Calculated properties

| Formula | Space group | Case | measured | Functional | Remark | Result |
|---|---|---|---|---|---|---|
| In3AsSb2 | P-3m1 | +0.8% uniaxial strain along [0001] | - | r2SCAN | - | lattice parameter a 4.156 Å; c lattice constant 21.29 Å; mass per unit volume 6.915 g/cm^3; mean nearest-neighbor separation 2.945 Å; smallest first-neighbour distance of antimony 3.005 Å; d_max from Sb to its first coordination shell 3.104 Å |
| γ-Ti3O5 | - | +3% [010]/[100] shear strain | - | PBEsol | - | ΔE vs. the undeformed cell 2.228 meV/atom; shear stress τ 2.164 GPa |
| trigonal Ga2TeS | P-3m1, no. 164 | under uniaxial strain of +1.6% in the [1-100] direction | - | B1WC | - | calculated bandgap energy 0.72 eV |
| hexagonal CaLaPt2Ni6B2 | P6/mmm, no. 191 | (0001) in-plane biaxial strain of -2% | - | WC | - | atomic volume 13.0 Å3/atom |
| cubic RuNiPtIn | F-43m, no. 216 | - | - | HSE06 | - | magnetic moment per atom 0.62 μB/atom |
| rhombohedral Pb6SnSSe6 | R3m, no. 160 | - | - | MACE-MPA-0 (machine-learned potential) | - | G_VRH 21.66 GPa; isotropic Young's modulus in the Voigt–Reuss–Hill (VRH) scheme 55.92 GPa; elastic constant C11 72.10 GPa; elastic constant C12 26.18 GPa; elastic constant C13 35.57 GPa; elastic constant C33 62.19 GPa |
| BaAu4Sb2 | R-3m | - | - | HSE06 | - | DOS near E_F (about ±0.2 eV) 0.181 states/eV per atom |
| tetragonal Pb3Hg2S5 | I4/mmm, no. 139 | - | - | r²SCAN+rVV10 | doubtful: the gap is so narrow that the bands may be crossed or inverted | calculated bandgap energy 0.13 eV |
| orthorhombic Sc5PAs4 | Immm, no. 71 | - | - | PET-MAD-S 1.6 (machine-learned potential) | - | bulk modulus B 92 GPa |
| moganite (SiO2) | - | under uniaxial strain of -1.5% in the [100] direction | unstrained SiO2 (C2/c): volume = 12.67 Å³/atom (298 K, diffraction) | r2SCAN | - | atomic volume 12.5 Å3/atom |
| monoclinic Mg3S2Se | Cm, no. 8 | - | - | PBEsol | - | atomic volume 23.7 Å3/atom |
| Cs2MgZnAg2S4 | C222 | - | - | HSEsol | - | calculated smallest direct gap 3.126 eV; median photon energy of the optical transitions 6.921 eV |
| monoclinic HfH2Se2 | C2/m, no. 12 | - | - | LDA | doubtful | hole effective mass m_h* harmonically averaged over directions 0.249 m_e |
| trigonal AcCuTeO6 | P312, no. 149 | - | - | mBEEF | - | electron effective mass 1.42 m_e |
| tetragonal Nb4P5 | I4/m, no. 87 | (001) in-plane biaxial strain of -1% | - | GAM | - | DOS near E_F (about ±0.2 eV) 0.510 states/eV per atom |
| trigonal W3Se2Te4 | P3m1, no. 156 | - | - | LDA | - | electron effective mass 0.45 m_e |